{"compound": "Ra2LaReO6", "space_group": "#46", "method": "DFT-HSE06", "theoretical smallest direct gap [eV]": 1.81, "mass density [g/cm^3]": 8.36, "energy above the lowest-energy combination of other phases [meV atom⁻¹]": 125}
{"compound": "CsInI3", "space_group": "Pnma", "method": "DFT-HSE06", "theoretical band gap E_g [eV]": 0.00}
{"compound": "ordered TlBr0.5Cl0.5", "space_group": "#225", "method": "an optimally tuned hybrid (PBE-based, with a spin-orbit correction)", "excess of the minimum direct energy gap over E_g as predicted by the optimally tuned hybrid [eV]": 0.39}
{"compound": "Mg3B2N4", "space_group": "#199", "method": "DFT-r2SCAN", "mass density [g/cm^3]": 2.20, "energy above the lowest-energy combination of other phases [meV atom⁻¹]": 117, "atomisation energy per atom [eV/atom]": 5.08}
{"compound": "LiLa2H4", "space_group": "#139", "method": "DFT-r2SCAN", "volume per atom [Å³/atom]": 13.4}
{"compound": "RbMgAu4", "space_group": "#65", "method": "DFT-r2SCAN", "net spin moment [μB per atom]": 0.00}
{"compound": "La2MgTiO6", "space_group": "P21/c", "method": "DFT-PBE", "volume per atom [Å³/atom]": 12.5, "measured": "volume = 12.10 Å³/atom (diffraction)"}
{"compound": "CaLu2H6", "space_group": "#139", "method": "DFT-r2SCAN", "volume per atom [Å³/atom]": 11.1}